Computed values

beta-quartz SiO$_{2}$ was studied in PBE+D3, where its computed bandgap equals 5.84 eV. In experiments on SiO2 (amorphous, fused silica), the band gap is 9.0 eV (298 K).

Within AM05+U, half-Heusler BiPtDy (biaxial ε$_{∥}$ = -1%, (001) plane) is found to have a computed bandgap of 0.00 eV.

Within HSE, Ag2ZnSiSe4 (C2) (C2 order) is found to have a computed bandgap of 0.61 eV.

Ti$_{4}$CN$_{3}$ (Cmmm) (biaxial ε$_{∥}$ = -1%, (100) plane) was studied in AM05, where its computed bandgap equals 0.00 eV.

Within LDA, ordered Sn$_{0.5}$Ge$_{0.5}$Se$_{2}$ (P-3m1) (uniaxial strain ∥ [0001]: +2.4%, transverse dimensions constant) is found to have a computed bandgap of 0.00 eV.

Within LAK, SbO$_{2}$ (Fm-3m) is found to have a computed bandgap of 0.00 eV. When SbO2 (Pna21) is measured, the band gap is 3.26 eV (powder, UV-vis absorption at room temperature).

Within GGA-PBEsol, CuAl2-type Sn$_{2}$Fe (FM) is found to have a computed bandgap of 0.00 eV.

Within GGA-PBEsol, GeSi$_{2}$N$_{4}$ (P2$_{1}$/m) (under biaxial strain of +1% in the (010) plane, other dimensions fixed) is found to have a computed bandgap of 3.45 eV.

Within GW (G0W0@PBE), orthorhombic InS is found to have a computed bandgap of 1.55 eV. When it is measured, the band gap is 1.9 eV (single crystal, 300 K, optical measurements).

Within HSE, Ba3ZrPb2O9 (P-3m1) (on the lattice of Ba3ZrTi2O9) is found to have a computed bandgap of 3.64 eV.

Within LDA, Zr3Sc (Pm-3m) (on the lattice of CeZr3) is found to have a computed bandgap of 0.00 eV.

In$_{3}$AsSb$_{2}$ (I-4m2) (under biaxial strain of +2.25% in the (001) plane, other dimensions fixed) was studied in GGA-PBEsol, where its computed bandgap equals 0.00 eV.

Within revPBE, alpha-NaS is found to have a computed bandgap of 0.90 eV.

Within HSE06@PBE, ordered LiTa$_{0.5}$Nb$_{0.5}$O$_{3}$ (C2/m) ([100] axis strained uniaxially by +1.2%) is found to have a computed bandgap of 5.75 eV.

Within GFN1-xTB (tight binding), AlB$_{3}$N$_{3}$P (Pmm2) is found to have a computed bandgap of 0.68 eV.

HfSiO$_{4}$ (P-4m2) was studied in GW (G0W0@PBE), where its computed bandgap equals 3.79 eV. In the lab, HfSiO4 (amorphous) shows a band gap of 6.0 eV.

β-Ga2O3 (C2/m) (+1.5% uniaxial strain along [100]) was studied in HSE06@PBE, where its computed bandgap equals 3.96 eV. As measured, unstrained Ga2O3 (monoclinic, C2/m) has a band gap of 4.9 eV.

AlGaNSb (Pmm2) was studied in revTPSS, where its computed bandgap equals 0.00 eV.

FeSi-type CoSi (biaxial ε$_{∥}$ = +1.2%, (001) plane) was studied in GGA-PBEsol, where its computed bandgap equals 0.00 eV.

PdCo (P-6m2) was studied in r2SCAN+rVV10, where its computed bandgap equals 0.00 eV. In the lab, Pd0.5Co0.5 (alloy) shows a band gap of 0 eV (metallic, no gap).

Within LAK, HgRu$_{2}$Si (P4/mmm) ([110] axis strained uniaxially by -1.2%) is found to have a computed bandgap of 0.00 eV.

Within PBE0@PBE, HgBaF$_{4}$ (R-3m) (at 4 gigapascals) is found to have a computed bandgap of 5.22 eV.

Within PBE+D3(BJ), Nb$_{4}$Li$_{2}$O$_{11}$ (C2/m) (at 12 gigapascals) is found to have a computed bandgap of 2.53 eV.

ordered LiCl$_{0.8}$Br$_{0.2}$ (I4/mmm) (at 4 gigapascals) was studied in PW91, where its computed bandgap equals 6.21 eV.